According to mBJ, beta-silicon nitride in P63/m (+0.75% isotropic strain within the (0001) plane) has a theoretical band gap of 5.89 eV. Experimentally, unstrained Si3N4 (Fd-3m) has a band gap of 4.85 eV (powder, soft X-ray emission and absorption).

According to HSE06@PBE, wurtzite AlSb in P63mc has a theoretical band gap of 1.60 eV. When AlSb (F-43m) is measured, the band gap is 1.58 eV (indirect).

At the PW91 level, ordered ZnS0.2Se0.6Te0.2 in Imm2 shows a theoretical band gap of 1.10 eV.

At the DFT (PBE) level, YLaH6O6 in P-6 (at the lattice parameters of YInH6O6) shows a theoretical band gap of 4.10 eV.

At the HSE06@PBE level, InGaPAs in R3m (+1% biaxial strain in the (0001) plane) shows a theoretical band gap of 0.47 eV.

At the DFT (PBEsol) level, HfSi2C3 in P3m1 shows a theoretical band gap of 0.56 eV.

According to PBE0@PBE, ZnK4AsP in R3m (ε = +3% along [11-20], all other strain components zero) has a theoretical band gap of 2.04 eV.

According to DFT (PBE), molybdenum diarsenide in C2/m (at the lattice parameters of NbAs2) has a theoretical band gap of 0.00 eV. Measurements on unstrained MoAs2 (C2/m) find a band gap of 0 eV (a metal, no gap).

According to LAK, ordered KSn0.5Ge0.5Cl3 in Pm (+1.5% isotropic strain within the (100) plane) has a theoretical band gap of 3.35 eV.

According to DFT (PBEsol), Hf2PbSrO6 in I-42m (at the lattice parameters of SrPbTi2O6) has a theoretical band gap of 3.46 eV.

At the GLLB-SC level, ordered Hf0.5Ti0.5SiO4 in Pmmm shows a theoretical band gap of 3.52 eV.

At the DFT (PBE) level, ordered Hf0.25Zr0.5Ti0.25O2 in P-42m (at p = 2.5 GPa) shows a theoretical band gap of 3.42 eV.

According to DFT-LDA, CaPt5 in P6/mmm (-2% biaxial strain in the (11-20) plane) has a theoretical band gap of 0.00 eV.

According to DFT-LDA, Zr5CN4 in R-3m (at 4 GPa) has a theoretical band gap of 0.00 eV.

According to GLLB-SC, Sr3GeTe in P3m1 has a theoretical band gap of 1.54 eV.

According to DFT (PBE), Bi2FeAlO6 in R3 (-1.2% uniaxial strain along [1-100]) (remark: not the ground state) has a theoretical band gap of 0.94 eV.